First-principles data

1. γ′-Fe4C: DFT (r2SCAN) net moment 2.1 μB/atom
2. GdIn (Pm-3m, no. 221), in the CaIn lattice: PBEsol+SOC net moment 3.6 μB/atom
3. VS2 (Pa-3): AM05 net moment 0.5 μB/atom
4. CoNiC2O6 (R-3): vdW-DF-cx net moment 0.1 μB/atom
5. ZnV2P4O14 (P-1, no. 2): PBEsol+U net moment 0.2 μB/atom
6. FeCoPd2 (Fm-3m, no. 225), in the FeCoNi2 lattice: DFT (PBE) net moment 1.2 μB/atom
7. Co2PdNi (Cmmm, no. 65): revTPSS net moment 1.2 μB/atom
8. TiVSn2S8 (C2/m): DFT (PBEsol) net moment 0.1 μB/atom
9. Eu2GaAl3 (R-3m, no. 166), under biaxial strain of -2.25% in the (0001) plane, other dimensions fixed: DFT (PBEsol) net moment 2.3 μB/atom
10. C14 TaMn2: DFT (PBEsol) net moment 0.1 μB/atom
11. Hg2Mn3O8 (C2/m, no. 12): DFT (PBE) net moment 0.7 μB/atom
12. antifluorite K2ReCl6 (Fm-3m): PBE0@PBE net moment 0.3 μB/atom
13. Sr2VTaO6 (I4/m, no. 87): DFT (r2SCAN) net moment 0.0 μB/atom
14. Zn2MnP2O9 (I4cm, no. 108): DFT (r2SCAN) net moment 0.2 μB/atom
15. Al2MnNi (P4/mmm, no. 123): DFT-LDA net moment 0.5 μB/atom; vs measured: Ni0.5Mn0.5Al (alloy, Pm-3m): saturation moment per atom 0.385 μB (4 K, vibrating sample magnetometry)
16. K2LiFeF6 (P-3m1, no. 164): DFT (r2SCAN) net moment 0.5 μB/atom
17. Fe7Ge4 (P-6m2, no. 187): DFT (r2SCAN) net moment 1.5 μB/atom
18. Mn2AsPS6, 2D sheet, under an in-plane biaxial strain of +6%: DFT (r2SCAN) net moment 0.8 μB/atom
19. CdZnMnO4 (P4_122, no. 91): DFT (r2SCAN) net moment 0.4 μB/atom
20. La3Fe5SiO14 (P3, no. 143): DFT (r2SCAN) net moment 0.2 μB/atom
21. Sr2ZrRuO6 (C2/m, no. 12), +1.5% strain along [100], no Poisson relaxation: DFT (PBE) net moment 0.2 μB/atom
22. FeSe2 (P-3m1, no. 164): hybrid DFT (HSE06) (remark: not the ground state) net moment 0.7 μB/atom
23. CdMn2ZnTe4 (Cm), -1% biaxial strain in the (001) plane: DFT (PBEsol) net moment 1.2 μB/atom
24. TaNbV2O8 (P-1, no. 2), alternating spin-up and spin-down (001) planes: DFT (PBE) net moment 0.0 μB/atom
25. L11 CoPt, -4.5% strain along [0001], no Poisson relaxation: DFT (PBEsol) net moment 1.0 μB/atom; vs measured: unstrained CoPt (CuAu type, P4/mmm): saturation moment per atom 1 μB (0 K, ordered state)
26. Mn2Co2N (Cmmm, no. 65), +1% [100] uniaxial strain: DFT (PBEsol) net moment 1.4 μB/atom
27. KYCu2O4 (Amm2, no. 38): DFT-LDA (remark: doubtful) net moment 0.1 μB/atom
28. tetragonal Sr2NiWO6, 10 GPa: DFT (PBE) net moment 0.2 μB/atom
29. Mn4PtNi5 (P4/mmm, no. 123): DFT (PBE) net moment 1.7 μB/atom
30. MnO (R-3m, no. 166), (0001)-plane biaxial strain: -1.5%: DFT (PBE) net moment 0.0 μB/atom
31. L12 PtNi3 (Pm-3m), on the lattice of PtCu3: WC net moment 0.6 μB/atom; vs measured: unstrained PtNi3 (Cu3Au type (L1_2), ordered, Pm-3m): saturation moment per atom 0.38 μB (annealed, ordered; extrapolated to 0 K)
32. Li2TaOsO6 (R3, no. 146): revPBE net moment 0.3 μB/atom